Calculated properties

Ni6InSn (P4/mmm, No. 123) by PBE (remark: doubtful) → density of states within about 0.2 eV of the Fermi level 0.917 states/eV per atom
Ge2ScGaTe5 (P3m1, No. 156) by LDA → density of states within about 0.2 eV of the Fermi level 0.409 states/eV per atom
A15 Ta3Au, (001)-plane biaxial strain: +1.5%, cell clamped out of plane by WC → density of states within about 0.2 eV of the Fermi level 1.423 states/eV per atom
cubic double perovskite CoPb2TeO6 by PBEsol (remark: not the ground state) → density of states within about 0.2 eV of the Fermi level 0.710 states/eV per atom, spin polarisation near the Fermi level -97.72 %, largest spin moment on one atom 2.526 μB [experiment: CoPb2TeO6 (P21/c): ordered moment = 2.43 μB (for Co, at 5 K, by neutron diffraction, on a powder)]
CoNiPI (P3m1, No. 156) by revPBE (remark: doubtful: it relaxed to a cell whose proportions differ from the given one's by over 8%) → density of states within about 0.2 eV of the Fermi level 0.870 states/eV per atom, mean Fermi velocity 1.941 10⁵ m/s
LuYZrTa (Pmm2, No. 25) by revTPSS → density of states within about 0.2 eV of the Fermi level 1.047 states/eV per atom, mean Fermi velocity 2.426 10⁵ m/s
B2 CoFe (Pm-3m), at 7.5 GPa by PBE+D2 → density of states within about 0.2 eV of the Fermi level 0.681 states/eV per atom, spin polarisation near the Fermi level -59.51 %, largest spin moment on one atom 2.762 μB [experiment: Fe0.5Co0.5 (B2, Pm-3m) at ambient pressure: ordered moment = 3 μB (for Fe, ordered alloy, approximate value, polarised neutron diffraction)]
MnFe2Pt (Pmm2), +3% biaxial strain in the (100) plane, other dimensions held by PBE → density of states within about 0.2 eV of the Fermi level 0.776 states/eV per atom, spin polarisation near the Fermi level -43.93 %, largest spin moment on one atom 3.519 μB
HgZn2PSb (P4mm, No. 99) by LDA (remark: doubtful) → density of states within about 0.2 eV of the Fermi level 0.322 states/eV per atom
BaCu3Ga4 (P4/mmm, No. 123) by PW91 → density of states within about 0.2 eV of the Fermi level 0.449 states/eV per atom
NbW2S6, sheet, +1% biaxial strain in its plane by PBEsol → density of states within about 0.2 eV of the Fermi level 0.318 states/eV per atom, energy relative to the unstrained cell 2.771 meV/atom, mean in-plane stress, positive in tension 1.595 N/m
KEuHfCrO6 (F-43m, No. 216) by PBE+U (remark: doubtful) → density of states within about 0.2 eV of the Fermi level 0.483 states/eV per atom, spin polarisation near the Fermi level 100 %
delta1-molybdenum mononitride, (0001)-plane biaxial strain: +2.4%, cell clamped out of plane by PBEsol → density of states within about 0.2 eV of the Fermi level 0.567 states/eV per atom, mean Fermi velocity 6.007 10⁵ m/s, energy relative to the unstrained cell 27.79 meV/atom, mean in-plane stress, positive in tension 17.78 GPa
Fe2PtNi (Cmmm), -3% uniaxial strain along [001] by PBE → density of states within about 0.2 eV of the Fermi level 0.637 states/eV per atom, mean Fermi velocity 4.270 10⁵ m/s, spin polarisation near the Fermi level -42.00 %, largest spin moment on one atom 2.727 μB, energy relative to the unstrained cell 13.03 meV/atom, uniaxial stress, positive in tension -11.32 GPa
BeMg (P-6m2, No. 187), at p = 8 GPa by PBE → density of states within about 0.2 eV of the Fermi level 0.217 states/eV per atom
WC-type tantalum mononitride, +1.2% [0001] uniaxial strain by PBEsol → density of states within about 0.2 eV of the Fermi level 0.032 states/eV per atom, energy relative to the unstrained cell 3.828 meV/atom, uniaxial stress, positive in tension 9.466 GPa